Calculated properties

| formula | symmetry | case | measured | theory | remark | result |
|---|---|---|---|---|---|---|
| Ga₂Al₅PAs₆ | Cm | - | - | DD-r2SCANH | - | calculated largest energy gap near the Fermi level 2.197 eV; calculated energy gap between occupied and unoccupied states 2.197 eV |
| Sn₂Se₃Te | Pm | - | - | HSE06+D3(BJ) | - | calculated largest energy gap near the Fermi level 0.419 eV; calculated energy gap between occupied and unoccupied states 0.419 eV |
| MgBi2O6 | P42/mnm | - | band gap 1.61 eV (trirutile) | LMBJ | - | calculated largest energy gap near the Fermi level 2.506 eV; calculated energy gap between occupied and unoccupied states 1.319 eV |
| I | P2/c | neutral H interstitial defect (Hᵢ), 32-atom cell | undoped I (Cmce): band gap 1.3 eV | HSE06+D3(BJ) | doubtful | calculated largest energy gap near the Fermi level 0.721 eV; calculated energy gap between occupied and unoccupied states 0.721 eV |
| GeSiO4 | P-421m | neutral Ge-on-Si antisite, 24-atom cell | - | B3LYP | - | calculated largest energy gap near the Fermi level 5.382 eV; calculated energy gap between occupied and unoccupied states 5.382 eV |
| La3NbO7 | C2221 | W substituting for Nb, 1 in 4 | undoped La3NbO7 (phase not stated): band gap 3.9 eV (powder) | r²SCAN | - | calculated largest energy gap near the Fermi level 2.801 eV; calculated energy gap between occupied and unoccupied states 0.360 eV |
| Sc6AlN7 | R-3 | - | - | r²SCAN | - | calculated largest energy gap near the Fermi level 0.578 eV; calculated energy gap between occupied and unoccupied states 0.578 eV |
| CdZnGeO₄ | Cmcm | neutral Zn antisite on the Cd site (Zn_{Cd}), 28-atom cell | - | r2SCAN+D3(BJ) | - | calculated largest energy gap near the Fermi level 1.905 eV; calculated energy gap between occupied and unoccupied states 1.905 eV |
| Na₂Ga₂GeS₆ | Fdd2 | Si dopant on a Ge site (Si_{Ge}), 1 in 4 | undoped Na2Ga2GeS6 (Fdd2): band gap 3.1 eV | PBEsol+D3(BJ) | - | calculated largest energy gap near the Fermi level 2.795 eV; calculated energy gap between occupied and unoccupied states 2.795 eV |
| Mg₂Cd₃Zn₃S₈ | Pm | - | - | RS-DDH | - | calculated largest energy gap near the Fermi level 3.206 eV; calculated energy gap between occupied and unoccupied states 3.206 eV |
| Ag3PtF7 | Cm | neutral Pt interstitial, 33-atom cell | - | TASK | - | calculated largest energy gap near the Fermi level 1.450 eV; calculated energy gap between occupied and unoccupied states 1.450 eV |
| YAlO3 | Pnma | Sn substituting for Al, 1 in 8 | - | HISS | - | calculated largest energy gap near the Fermi level 5.376 eV; calculated energy gap between occupied and unoccupied states 1.643 eV; total magnetic moment per cell 1 μ_B; max. atomic spin moment m_s 0.262 μ_B |
| CaFeTaO₅ | C2/c | neutral Fe antisite on the Ca site (Fe_{Ca}), 32-atom cell | - | DD-r2SCANH | doubtful | calculated largest energy gap near the Fermi level 1.986 eV |
| MgCO₃ | P321 | neutral C self-interstitial (Cᵢ), 45-atom cell | - | HSE06 | - | calculated largest energy gap near the Fermi level 3.675 eV; calculated energy gap between occupied and unoccupied states 3.675 eV |
| fergusonite YNbO4 | C2/c | - | band gap 4.1 eV | r²SCAN | - | calculated largest energy gap near the Fermi level 4.063 eV; calculated energy gap between occupied and unoccupied states 4.063 eV |
| chalcopyrite CdSnAs₂ | I4̄2d | - | band gap 0.26 eV (chalcopyrite, 298 K) | HSE06 | - | calculated largest energy gap near the Fermi level 0.244 eV; calculated energy gap between occupied and unoccupied states 0.244 eV |
| ZrTi2Sn2S10 | - | sheet | - | N12 | - | calculated largest energy gap near the Fermi level 0.692 eV; calculated energy gap between occupied and unoccupied states 0.692 eV |
| YSc₂Al₃N₆ | P3̄m1 | - | - | HSE06 | - | calculated largest energy gap near the Fermi level 0.971 eV; calculated energy gap between occupied and unoccupied states 0.971 eV |
| θ-Al₂O₃ | C2/m | H dopant on an O site (H_{O}) (site 1 of 3), 4.17% H | undoped Al2O3 (θ, C2/m): band gap 7.4 eV | HSE06 | - | calculated largest energy gap near the Fermi level 4.836 eV; calculated energy gap between occupied and unoccupied states 1.704 eV; total magnetic moment per cell 1 μ_B; max. atomic spin moment m_s 0.088 μ_B |
| Cs4KLiFe2F12 | R-3m | Ti substituting for Fe, 1 in 4 | - | DSH | - | calculated largest energy gap near the Fermi level 5.489 eV; calculated energy gap between occupied and unoccupied states 4.035 eV; total magnetic moment per cell 16 μ_B; max. atomic spin moment m_s 4.480 μ_B |
| SrGeF₆ | R3̄ | neutral F vacancy defect (v_{F}), 32-atom cell | - | DD-PBE0 | doubtful | calculated largest energy gap near the Fermi level 5.680 eV |
| CuFeBr2I2 | P1 | Te substituting for I (site 1 of 2), 1 in 8 | - | r²SCAN | - | calculated largest energy gap near the Fermi level 0.553 eV; calculated energy gap between occupied and unoccupied states 0.553 eV |
| spinel CdIn₂O₄ | - | Ga dopant on an In site (Ga_{In}), 25% Ga | - | HSE06 | - | calculated largest energy gap near the Fermi level 2.606 eV; calculated energy gap between occupied and unoccupied states 2.606 eV |
| Na5MoNO4 | Cmcm | - | - | HSE06 | - | calculated largest energy gap near the Fermi level 4.160 eV; calculated energy gap between occupied and unoccupied states 4.160 eV |
| LiMnO₂ | Fddd | - | - | optPBE-vdW | - | calculated largest energy gap near the Fermi level 0.936 eV; calculated energy gap between occupied and unoccupied states 0.936 eV |
| Sr2CaWO6 | P21/c | - | band gap 3.51 eV (double perovskite, powder, optical gap quoted from earlier work) | HSE06 | - | calculated largest energy gap near the Fermi level 4.704 eV; calculated energy gap between occupied and unoccupied states 4.704 eV |
| Li8N2Te | I41md | As substituting for Te, 1 in 4 | - | r2SCAN+D3(BJ)-ATM | doubtful: the moment doesn't fit the electron count, so bands are partly filled on this k-mesh | calculated largest energy gap near the Fermi level 2.927 eV; calculated energy gap between occupied and unoccupied states 0.000 eV |
| RbKPdC₂ | P3m1 | Si dopant on a C site (Si_{C}) (site 2 of 2), 1 in 12 | - | HSE06 | - | calculated largest energy gap near the Fermi level 1.774 eV; calculated energy gap between occupied and unoccupied states 1.774 eV |
| keatite (SiO₂) | - | Ag dopant on a Si site (Ag_{Si}) (site 1 of 2), 1 in 12 | undoped SiO2 (quartz, P3121): band gap 9.0 eV (approximate) | HISS | - | calculated largest energy gap near the Fermi level 4.196 eV; calculated energy gap between occupied and unoccupied states 2.214 eV; total magnetic moment per cell 1 μ_B; max. atomic spin moment m_s 0.383 μ_B |
| Li₂HgSnTe₄ | I4̄2m | - | - | MS1 | - | calculated largest energy gap near the Fermi level 0.753 eV; calculated energy gap between occupied and unoccupied states 0.753 eV |
| Ga₂AlP₃ | Cm | neutral Ga vacancy defect (v_{Ga}) (site 4 of 4), 36-atom cell | - | DD-r2SCANH | doubtful: the moment doesn't fit the electron count, so bands are partly filled on this k-mesh | calculated largest energy gap near the Fermi level 1.286 eV; calculated energy gap between occupied and unoccupied states 0.000 eV; total magnetic moment per cell 1.5 μ_B; max. atomic spin moment m_s 0.308 μ_B |
| Cs₂RuCl₂Br₄ | I4/mmm | - | - | r2SCAN+rVV10 | - | calculated largest energy gap near the Fermi level 0.581 eV; calculated energy gap between occupied and unoccupied states 0.156 eV |